SnSeS (P2/m) / LDA / calculated band gap: 0.23 eV [observed: SnSeS (alloy, P-3m1): band gap = 1.59 eV (nanostructure, diffuse reflectance)]
RuNiSrGe$_{2}$ (I$\bar{4}$m2) / HISS (remark: without LO-TO splitting) / ω$_{max}$(Γ): 294 cm-1